DFT-PBEsol run on Cs5CuAs2 (R-3m) finished: calculated Eg = 0.77 eV
DFT (r2SCAN) run on CsCdH3 (Pm-3m) finished: formation energy per atom = -0.06 eV per atom
DFT (LDA) run on trigonal TaSn2Sc3Ca3O14 (P321) finished: calculated min. direct gap = 3.023 eV
DFT (r2SCAN) run on trigonal Pb3SSe2 (P-3m1), (0001)-plane biaxial strain: -1.5% (remark: without LO-TO splitting) finished: highest phonon wavenumber at q = 0 (without LO–TO splitting) = 207 cm-1
SevenNet-l3i5 (machine-learned potential) run on PdSi3P4 (I-42m) finished: formation energy per atom = -0.23 eV per atom
DD-r2SCANH run on orthorhombic SiI3At (Pmn2_1) finished: calculated Eg = 4.37 eV
PET-OMat-S (machine-learned potential) run on orthorhombic InGe2Te3 (Immm) finished: lowest zone-center optical phonon frequency (negative if imaginary) = -75.58 cm-1
PET-OMat-S (machine-learned potential) run on monoclinic Sn3Ge2Si7 (Cm), under uniaxial strain of +2.4% in the [001] direction, other dimensions fixed finished: strain energy Es = 4.282 meV atom⁻¹, uniaxial normal stress (compression negative) = 2.361 GPa
GW (G0W0@HSE06) run on trigonal IrAgS2 (P-3m1), using the NaIrS2 cell parameters finished: calculated min. direct gap = 1.493 eV
DFT-PBEsol run on monoclinic MoPO5 (C2/c), at 2 GPa finished: magnetic moment = 0.14 μB per atom
PET-OMat-S (machine-learned potential) run on orthorhombic PbFe5 (Cmmm) finished: formation energy per atom = 0.31 eV per atom
RPA@r2SCAN run on rhombohedral Sc2MgO (R-3m) finished: formation energy per atom = -1.53 eV per atom
PET-MAD-S 1.6+D3(BJ) (machine-learned potential) run on trigonal Cd3CaSe2Te2 (P3m1) finished: volume = 33.2 A^3/atom
DFT (r2SCAN) run on monoclinic Ca2SrTe3 (C2/m), C2/m-ordered finished: formation energy per atom = -1.95 eV per atom
HSE03 run on tetragonal CuCoO4 (I4_1md), at 16 GPa finished: magnetic moment = 0.34 μB per atom
CAM-B3LYP run on tetragonal GaAgTe2 (I-42d), at 0.5 GPa finished: calculated min. direct gap = 3.493 eV [experiment: GaAgTe2 (I-42d) at ambient pressure: band gap 1.32 eV]